DFT results

According to BEEF-vdW, V2Rh (I4/mmm) has a mean atomic volume of 13.7 Å3/atom. According to SevenNet-0 (machine-learned potential), FeIr3Ni2 (Cmmm) has a lowest optical-branch frequency at the BZ center (negative for an imaginary mode) of 103.9 cm^-1. According to WC, BaLuTe2F (P4/mmm) has a bulk modulus of 54 GPa. At the GGA-PBEsol level, Cs2AlF6 (P-3m1) (at 15 GPa) shows a bulk modulus of 103 GPa. According to DSH, C8H8OSe2 (P-1) has a calculated electronic band gap of 3.70 eV. According to HISS+SOC, C6FI2N3O6 (C2) has a calculated minimum vertical band gap of 3.025 eV. According to rVV10, C4Te6 (P21/c) (remark: without LO-TO splitting) has a highest phonon wavenumber at q = 0 (without LO–TO splitting) of 1379 cm^-1. At the GGA-PBEsol level, AlB2-type chromium diboride shows a M_orb for the most magnetic atomic species of -0.015 Bohr magnetons. According to GGA-PBEsol, Ga2AlB2As5 (R3m) (R3m order with 20% unlike pairs) has a configurational energy relative to the ordered R3m structure containing 40% unlike pairs of 5.076 meV atom⁻¹. According to r²SCAN, LuTaO4 (lutetium tantalate) (I41/a) (at 20 GPa) has an a of 5.002 Å, a unit-cell parameter c of 10.29 Å, a crystal density of 10.83 g/cm³, a mean NN distance of 1.937 Å and an average nearest-neighbor distance at the 8-coordinate Lu site of 2.234 Å. In the lab, LuTaO4 (phase not stated) at ambient pressure shows a density of 9.75 g/cm³. At the HSE level, MnTe (manganese telluride) (P63/mmc) shows a max. atomic spin moment ms of 4.315 Bohr magnetons. When MnTe (P63/mmc) is measured, the ordered moment is 4.8 μB (hexagonal NiAs type, for Mn, neutron diffraction). According to GGA-PBEsol, CsCr5Te8 (C2/m) (at 0.5 GPa) has a net magnetization of 1.07 Bohr magnetons per atom.